Simulation summary

r2SCAN meta-GGA predicts that tetragonal Sr2La2CoN4 (space group I4/mmm) has a calculated band gap Eg of 0.57 eV.
an optimally tuned hybrid (PBE-based, with a spin-orbit correction) predicts that rhombohedral BiI3 (space group R-3) has a calculated Eg^dir − Eg (optimally tuned hybrid) of 0.10 eV.
r2SCAN meta-GGA gives tetragonal SrNi2F6 (space group I-42m) a maximum local moment m_max of 1.68 Bohr magnetons, a volume magnetization μ0M of 0.00 T and an energy of the lowest non-ferromagnetic order relative to the ferromagnetic state of -100.7 meV per magnetic atom.
r2SCAN meta-GGA predicts that cubic Mg2Ni6B (space group Fm-3m) has a formation energy per atom of -0.23 eV atom⁻¹.
the filling of voids (a learned potential's choice of filling) predicts that hexagonal TiOF2 (space group P6mm) (element: K) has a number of K atoms inserted per formula unit of 0.33.
HSE06 hybrid DFT predicts that cubic Li3P (space group Fm-3m) has a calculated minimum direct band gap of 4.16 eV.
r2SCAN meta-GGA gives lithiophilite (LiMnPO4) a calculated band gap Eg of 3.55 eV.
r2SCAN+U gives Li5V3O8 (space group C2/c) an atomic volume of 8.6 A^3/atom.
r2SCAN+U fit to orders gives trigonal Ac2NiMnO6 (space group P-3m1) a spin-wave bandwidth from exchange constants fitted to magnetic orderings of 205 meV and a Weiss temperature θ from a fit to spin-configuration energies of 371 K.
r2SCAN meta-GGA predicts that ThCr2Si2-type LaCo2P2 (space group I4/mmm) (remark: the magnetic order is undecided) has a maximum local moment m_max of 0.70 Bohr magnetons, a volume magnetization μ0M of 0.00 T, a Fermi-level spin polarization magnitude of 0.0 % and an energy of the lowest non-ferromagnetic order relative to the ferromagnetic state of -0.5 meV per magnetic atom. Measurements on LaCo2P2 (I4/mmm) find an ordered moment of 0.44 μB (tetragonal ThCr2Si2-type, for Co, neutron powder diffraction) and a saturation moment per atom of 0.16 μB.
r2SCAN meta-GGA gives monoclinic CaMn3GeO8 (space group Cm) a magnetization M of 0.08 μB per atom.
r2SCAN+rVV10 gives TlSbTe2 (space group R-3m) a formation energy per atom of -0.25 eV atom⁻¹.